crystal, space group, system, theory, V/N [Å^3/atom], experiment
Cu2InAlTe4, I-4, uniaxial strain ε = -1.2% along [110], DFT-PBEsol, 28.0, -
SrTiO3, P4mm, -, DFT-PBE, 12.3, SrTiO3 (Pm-3m): volume = 11.91 Å³/atom (diffraction)
tetragonal BaPbO3, I4/mcm, -, LAK, 16.3, BaPbO3 (C2/m): volume = 15.47 Å³/atom (diffraction)
cubic LaAlO3, Pm-3m, -1.5% biaxial strain parallel to (001), PET-MAD-S 1.6 (machine-learned potential), 10.6, unstrained LaAlO3 (Pm-3m): volume = 11.08 Å³/atom (diffraction)